{"formula": "La2Ni4InSi3", "sg": "P-4m2", "case": "under uniaxial strain of -3% in the [100] direction", "xc": "BEEF-vdW", "average volume per atom [Å^3/atom]": 17.3}
{"formula": "alpha-TiPd", "case": "under uniaxial strain of -1.2% in the [100] direction", "expt.": "unstrained TiPd (Pm-3m): volume 16.08 Å³/atom (diffraction)", "xc": "PBEsol", "average volume per atom [Å^3/atom]": 15.0}
{"formula": "Sr2Pt3CuSn4", "sg": "P-4m2", "xc": "PBEsol", "average volume per atom [Å^3/atom]": 22.5}
{"formula": "MnFe2Al", "sg": "P4/mmm", "xc": "PBEsol", "average volume per atom [Å^3/atom]": 11.6}
{"formula": "tetradymite-type Sb2SeTe2", "sg": "R-3m", "case": "(11-20) biaxial strain, ε = -2%", "expt.": "unstrained Sb2SeTe2 (R-3m): volume 30.32 Å³/atom (302 K, diffraction)", "xc": "SCAN+rVV10", "average volume per atom [Å^3/atom]": 29.8}
{"formula": "Ir2PtAl3", "sg": "Cmmm", "xc": "HSE06", "average volume per atom [Å^3/atom]": 13.7}
{"formula": "NiIn4", "sg": "Im-3m", "xc": "MS-B86bl", "average volume per atom [Å^3/atom]": 22.9}
{"formula": "Hf2ZrPd4Ge2Si2", "sg": "Immm", "xc": "BEEF-vdW", "average volume per atom [Å^3/atom]": 16.7}
{"formula": "Y3Co2Zn4", "sg": "P-6", "xc": "PBEsol", "average volume per atom [Å^3/atom]": 17.6}
{"formula": "Kr", "sg": "Fm-3m", "case": "at 1 GPa", "xc": "r2SCAN+D3(BJ)", "average volume per atom [Å^3/atom]": 39.0}
{"formula": "Ag2TiCl6", "sg": "R-3", "xc": "PET-MAD-S 1.6+D3(BJ) (machine-learned potential)", "average volume per atom [Å^3/atom]": 22.8}
{"formula": "ScRhSnAl4", "sg": "P4/mmm", "xc": "MS0", "average volume per atom [Å^3/atom]": 17.9}
{"formula": "Pb5SnS5Se", "sg": "Pm", "case": "under uniaxial strain of +1% in the [100] direction", "xc": "PET-MAD-S 1.6 (machine-learned potential)", "average volume per atom [Å^3/atom]": 27.3}
{"formula": "KRb5Ag2Br4", "sg": "C2/m", "case": "under uniaxial strain of -2.25% in the [100] direction", "xc": "MACE-MPA-0 (machine-learned potential)", "average volume per atom [Å^3/atom]": 43.2}
{"formula": "AuCl3", "sg": "P21/c", "case": "at 2 GPa", "expt.": "AuCl3 (P21/c) at ambient pressure: volume 26.81 Å³/atom (diffraction)", "xc": "PET-MAD-S 1.6+D3(BJ) (machine-learned potential)", "average volume per atom [Å^3/atom]": 23.1}
{"formula": "MnFe3N4", "sg": "Fmm2", "xc": "r2SCAN", "average volume per atom [Å^3/atom]": 9.4}